{"formula": "potassium hafnium zirconium telluride (K3HfZr2Te6)", "sg": "#8", "xc": "PBEsol", "remark": "doubtful: it relaxed to a cell whose proportions differ from the given one's by over 8%", "calculated band gap [eV]": 0.00}
{"formula": "MgZnCd2Te4", "sg": "Cm", "case": "+3% biaxial strain in the (010) plane, other dimensions held", "xc": "GW (G₀W₀@r²SCAN)", "calculated band gap [eV]": 1.90}
{"formula": "cadmium manganese iodide (Cd2MnI6)", "sg": "#162", "case": "lattice fixed to that of Ca2MnI6", "xc": "HSE06", "calculated band gap [eV]": 3.09}
{"formula": "cesium indium sulfide (CsInS2)", "sg": "#119", "xc": "LDA", "calculated band gap [eV]": 1.68}
{"formula": "SnGe4C", "sg": "#119", "case": "at 1 gigapascals", "xc": "HSE06", "calculated band gap [eV]": 0.00}
{"formula": "Ru2AlSi", "sg": "Fm-3m", "case": "+1% uniaxial strain along [110]", "xc": "N12-SX", "calculated band gap [eV]": 0.00}
{"formula": "niobium oxide (NbO)", "sg": "#221", "case": "at 10 gigapascals", "xc": "HSE06", "calculated band gap [eV]": 0.00, "experiment": "NbO (Pm-3m) at ambient pressure: band gap = 0 eV (a metal, no gap)"}
{"formula": "scandium gallium nitride (ScGaN2)", "sg": "#166", "xc": "revPBE0", "calculated band gap [eV]": 3.33}
{"formula": "TaNbV10 intermetallic", "sg": "#12", "xc": "mBEEF", "calculated band gap [eV]": 0.00}
{"formula": "Sr2Ru4Si2AsP", "sg": "#38", "xc": "HISS", "calculated band gap [eV]": 0.00}
{"formula": "AgCuZn2 intermetallic", "sg": "#194", "xc": "HSE06", "calculated band gap [eV]": 0.00}
{"formula": "SbAsV2O8", "sg": "#3", "xc": "AK13", "calculated band gap [eV]": 2.53}